* L12 VCo3: MACE-MPA-0 (machine-learned potential) volume per atom 11 Å³ per atom [measured: VCo3 (P6/mmm): volume 11.21 Å³/atom (diffraction)]
* Sn2Ge3Si (space group Cm): PBEsol volume per atom 26 Å³ per atom